{"compound": "Nb₂W₃Co₄ intermetallic", "space_group": "P3̄m1", "method": "SevenNet-0 (machine-learned potential)", "wavenumber of the lowest-lying optical phonon at the Brillouin zone centre (negative if imaginary) [cm-1]": -36.75}
{"compound": "Ba₂Bi₂O₂Se₃", "space_group": "C2/m", "method": "vdW-DF3-opt1", "theoretical E_g [eV]": 1.32}
{"compound": "α-antimony(III) telluride", "system": "under uniaxial strain of -1.6% in the [11̄00] direction", "lab value": "unstrained Sb2Te3 (R-3m): volume = 31.97 Å³/atom (302 K, diffraction)", "method": "HSE06+D3(BJ)", "mean atomic volume [Å³/atom]": 30.1}
{"compound": "InTiF5", "space_group": "Imm2", "method": "PBEsol", "hole effective mass (harmonic mean over directions) [m_e]": 0.896, "Voigt–Reuss–Hill shear modulus [GPa]": 6.20, "Hill Young's modulus E_H [GPa]": 17.39, "Poisson's ratio ν_H in the Hill approximation": 0.402, "polycrystalline longitudinal elastic wave velocity v_l [km s⁻¹]": 3.430}